V4AuAsN2 (P-6m2, no. 187) by PET-MAD-S 1.6 (machine-learned potential) => G_VRH 69.69 GPa, isotropic Young's modulus in the Voigt–Reuss–Hill (VRH) scheme 185.2 GPa, second-order elastic constant C11 234.9 GPa, second-order elastic constant C12 116.6 GPa, second-order elastic constant C13 165.7 GPa, second-order elastic constant C33 300.8 GPa
Ni6Co5Al (Immm, no. 71) by EAM (force field) => G_VRH 62.47 GPa, isotropic Young's modulus in the Voigt–Reuss–Hill (VRH) scheme 165.7 GPa, Γ-point frequency of the computational cell's topmost phonon branch 334.3 cm-1, Voigt-Reuss-Hill Poisson ratio ν_VRH 0.326, polycrystalline longitudinal sound velocity 5.434 km/s, transverse elastic wave velocity in the polycrystal 2.760 km/s
In4TeSe2S (Pm) by PET-OMAD-S+D3(BJ) (machine-learned potential) => G_VRH 16.20 GPa, isotropic Young's modulus in the Voigt–Reuss–Hill (VRH) scheme 41.51 GPa, Voigt-Reuss-Hill Poisson ratio ν_VRH 0.281
SrGe2O5 (P-1, no. 2) by rigid-ion Morse (force field) (remark: doubtful) => G_VRH 43.81 GPa, isotropic Young's modulus in the Voigt–Reuss–Hill (VRH) scheme 118.8 GPa, Γ-point frequency of the computational cell's topmost phonon branch 895.8 cm-1, Voigt-Reuss-Hill Poisson ratio ν_VRH 0.356, polycrystalline longitudinal sound velocity 6.123 km/s, transverse elastic wave velocity in the polycrystal 2.897 km/s
Fe5Sn (P-3m1) by PET-OMat-S (machine-learned potential) => G_VRH 51.24 GPa, isotropic Young's modulus in the Voigt–Reuss–Hill (VRH) scheme 134.8 GPa, second-order elastic constant C11 227.2 GPa, second-order elastic constant C12 86.28 GPa, second-order elastic constant C13 60.32 GPa, second-order elastic constant C33 230.3 GPa
ordered PbS0.2Se0.8 (I4/m, no. 87) by PBEsol => G_VRH 30.59 GPa, isotropic Young's modulus in the Voigt–Reuss–Hill (VRH) scheme 77.39 GPa, second-order elastic constant C11 123.0 GPa, second-order elastic constant C12 28.87 GPa, second-order elastic constant C13 12.44 GPa
Cd2Zn3S4Se (I-4m2, no. 119) by Stillinger-Weber (force field) => G_VRH 36.15 GPa, isotropic Young's modulus in the Voigt–Reuss–Hill (VRH) scheme 93.31 GPa, second-order elastic constant C11 129.2 GPa, second-order elastic constant C12 40.50 GPa, second-order elastic constant C13 54.00 GPa, second-order elastic constant C33 113.4 GPa
Ti3Rh3Pt3CuPd2 (P-1, no. 2) by PET-OMat-S (machine-learned potential) => G_VRH 104.2 GPa, isotropic Young's modulus in the Voigt–Reuss–Hill (VRH) scheme 268.0 GPa, Γ-point frequency of the computational cell's topmost phonon branch 236.9 cm-1, ΔE_mix vs. Pmmm TiRhPtPd and Pmmm TiRhPtCu -0.479 meV/atom, Voigt-Reuss-Hill Poisson ratio ν_VRH 0.287, polycrystalline longitudinal sound velocity 5.293 km/s
ScTi5Zn7 (R3m) by MACE-MPA-0 (machine-learned potential) => G_VRH 39.77 GPa, isotropic Young's modulus in the Voigt–Reuss–Hill (VRH) scheme 104.2 GPa, Γ-point frequency of the computational cell's topmost phonon branch 242.6 cm-1, ΔE_mix vs. R-3m Sc6Zn7 and R-3m Ti6Zn7 21.32 meV/atom, Voigt-Reuss-Hill Poisson ratio ν_VRH 0.310, polycrystalline longitudinal sound velocity 4.923 km/s
ZnS (C222, no. 21) by r2SCAN+D3(BJ) => G_VRH 45.12 GPa, isotropic Young's modulus in the Voigt–Reuss–Hill (VRH) scheme 116.0 GPa, Voigt-Reuss-Hill Poisson ratio ν_VRH 0.285; vs experiment: ZnS (F-43m): Poisson's ratio 0.32 (295 K, Voigt-Reuss-Hill average of measured elastic constants); ZnS (phase not stated): Young's modulus 74.5 GPa; ZnS (β, F-43m): shear modulus 31.2 GPa
Fe5Si (Cmmm, no. 65) by PET-OMat-S (machine-learned potential) => G_VRH 79.46 GPa, isotropic Young's modulus in the Voigt–Reuss–Hill (VRH) scheme 203.3 GPa, Voigt-Reuss-Hill Poisson ratio ν_VRH 0.279, polycrystalline longitudinal sound velocity 5.836 km/s, transverse elastic wave velocity in the polycrystal 3.229 km/s, Debye temperature derived from elastic moduli 479.3 K
Mn2Ni12AlCd (I4/mmm, no. 139) by MACE-MPA-0 (machine-learned potential) => G_VRH 81.05 GPa, isotropic Young's modulus in the Voigt–Reuss–Hill (VRH) scheme 209.8 GPa, Γ-point frequency of the computational cell's topmost phonon branch 296.3 cm-1, ΔE_mix vs. P4/mmm MnNi6Cd and P4/mmm MnNi6Al 4.887 meV/atom, Voigt-Reuss-Hill Poisson ratio ν_VRH 0.294, polycrystalline longitudinal sound velocity 5.755 km/s